Simulation summary

| Formula | Space group | Functional | ΔHf [eV atom⁻¹] | measured |
|---|---|---|---|---|
| orthorhombic perovskite strontium zirconium oxide | Pnma | r²SCAN+rVV10 | -3.65 | formation enthalpy = -1767.3 kJ/mol (298 K) |
| Ca2MnPd7P3 | I-4m2 | r2SCAN | -0.84 | - |
| KPbVO4 | Pnma | r2SCAN | -2.23 | - |
| Ti7Pt3 | C2/m | r2SCAN | -0.67 | - |
| Mn6Co5Ga | Cmmm | r2SCAN | -0.19 | - |
| ScGeSe | P4/nmm | r²SCAN+rVV10 | -1.21 | - |
| Gd3CuO6 | P-1 | r²SCAN+U+rVV10 | -3.03 | - |
| Li2Co3NbO8 | P63mc | r²SCAN+rVV10 | -1.99 | - |
| Pt3Cd2 | P4/m | r2SCAN | -0.32 | - |
| Mn2Co3Si | Cmmm | r2SCAN | -0.33 | - |
| Cs6CaTe4 | P63mc | r²SCAN+rVV10 | -1.39 | - |
| RbMo3S3 | P63/m | r2SCAN | -0.96 | - |
| Cu3FeS4 | I-42m | HSE06 | -0.34 | - |
| Y7MoNi8Bi8 | F-43m | HSEsol | -0.70 | - |
| pyrochlore samarium stannate | - | HSE06 | -2.64 | formation enthalpy = -3059 kJ/mol (drop solution calorimetry with the oxides' enthalpies) |
| VFe | Fd-3m | r2SCAN | -0.07 | - |